Simulation summary

HSE06@PBE predicts that yttrium monoaluminate in R32 (-3% [0001] uniaxial strain) has a calculated energy gap of 5.81 eV.
LDA predicts that Ni2GaAl in P4/mmm ((110) biaxial strain, ε = -2%) has an average DOS within approximately ±0.2 eV of the Fermi level of 0.400 states/eV per atom, an average band velocity magnitude at EF of 7.074 10⁵ m/s, a ΔE vs. the undeformed cell of 4.435 meV atom⁻¹ and a ⟨σ∥⟩ (tension positive) of -2.996 GPa.
GFN1-xTB (tight binding) predicts that WMoS2Se2 in Pm (+3% [100] uniaxial strain) has a volume per atom of 18.4 Å³ per atom.
PBEsol gives Al2PSb in P-4m2 a mass density of 3.493 g/cm^3, a mean nearest-neighbour distance of 2.473 Å, a cell length a of 4.109 Å, a lattice constant c of 5.819 Å and an average distance from the Al site to its 4 nearest neighbors of 2.521 Å.
r²SCAN+rVV10 predicts that Cs2NaCoF6 in R-3m ((0001) biaxial strain, ε = +0.5%) has a calculated energy gap of 0.95 eV.
PBE+U gives Cu2SeSO8 in Amm2 a calculated energy gap of 0.34 eV.
PBE+U gives Ni4PbO8 in R-3m a magnetization M of 0.15 Bohr magnetons per atom.
In the lab, CuGaO2 (R-3m) shows a density of 6.034 g/cm³ (X-ray) and a = 2.98 Å (delafossite). r²SCAN gives delafossite copper(I) gallium oxide in R-3m a mass density of 6.251 g/cm^3, a mean nearest-neighbour distance of 1.890 Å, a cell length a of 2.974 Å, a lattice constant c of 17.19 Å and an average distance from the Ga site to its 6 nearest neighbors of 1.992 Å.
PBE gives δ′-dititanium nitride ((001) biaxial strain, ε = +1.5%) an average DOS within approximately ±0.2 eV of the Fermi level of 0.484 states/eV per atom, a ΔE vs. the undeformed cell of 7.401 meV atom⁻¹ and a ⟨σ∥⟩ (tension positive) of 6.048 GPa.
PBE+rVV10L gives a sheet of MoSe2 a WF of 5.05 eV.
PBEsol gives a freestanding sheet of ZrTiSnSe6 (in-plane εxx = εyy = +2.4%) an effective mass of electrons of 0.63 mₑ.
SevenNet-l3i5 (machine-learned potential) predicts that CuTlF4 in R-3m has an elastic constant C44 of 28.90 GPa, a Poisson's ratio (Voigt–Reuss–Hill average) of 0.414, a longitudinal sound velocity vl (polycrystalline) of 3.428 km s⁻¹, a speed of sound (shear waves, polycrystal) of 1.313 km s⁻¹ and a Debye temperature from elastic wave velocities of 184.3 K.
In the lab, unstrained BaTiO3 (Pm-3m) shows a band gap of 3.41 eV (thermal gap from high-temperature equilibrium conductivity (above 600 C), conductivity minimum vs PO2). PBE predicts that BaTiO3 in Pm-3m (on the lattice of SrTiO3) has a calculated energy gap of 1.97 eV.
PBE predicts that ZrTiV2Si4 in Pmmm (remark: doubtful: it includes the strain energy of another functional's geometry) has an enthalpy of formation of -0.38 eV/atom.
PBE gives CuScO2 in P4/mmm an average DOS within approximately ±0.2 eV of the Fermi level of 0.301 states/eV per atom and an average band velocity magnitude at EF of 5.095 10⁵ m/s.
r²SCAN+D3(BJ) predicts that a freestanding sheet of antimony monophosphide (in-plane εxx = εyy = +4.5%) (remark: doubtful) has an electron affinity of 4.33 eV.
GFN1-xTB (tight binding) gives Ge3Si5 in Cm (+1% [100] uniaxial strain) (remark: doubtful: the gap is so narrow that the bands may be inverted) an effective mass of electrons of 0.26 mₑ.
PBEsol predicts that NbTi3C4 in Pmmm ((001) biaxial strain, ε = +1.2%) has a volume per atom of 10.4 Å³ per atom.
MACE-MPA-0+D3(BJ) (machine-learned potential) predicts that ZnLa2O4 in I4/mmm has a Voigt–Reuss–Hill shear modulus of 60.16 GPa, an isotropic Young's modulus in the Voigt–Reuss–Hill (VRH) scheme of 158.6 GPa, an elastic constant C11 of 237.4 GPa, an elastic constant C12 of 73.20 GPa, an elastic constant C13 of 106.7 GPa and an elastic constant C33 of 267.1 GPa.
LDA predicts that Zn5S4Se in R3m (+1% [1-100] uniaxial strain) has a calculated energy gap of 1.38 eV.
Experimentally, GaInO3 (P63/mmc) has a volume of 11.42 Å³/atom (diffraction). MACE-MPA-0 (machine-learned potential) gives GaInO3 in P63/mmc a volume per atom of 12.0 Å³ per atom.
r²SCAN gives ZB indium monoarsenide ((110) biaxial strain, ε = +1.5%) a ΔE vs. the undeformed cell of 4.259 meV atom⁻¹ and a ⟨σ∥⟩ (tension positive) of 1.588 GPa.
rev-vdW-DF2 gives Ga4P3 in R-3m a calculated energy gap of 0.00 eV.
PET-OMAD-S+D3(BJ) (machine-learned potential) gives ZrPCl in P3m1 (+2.4% biaxial (0001) strain at constant perpendicular cell length) (remark: without LO-TO splitting) a highest Γ-point phonon frequency of 339 cm-1.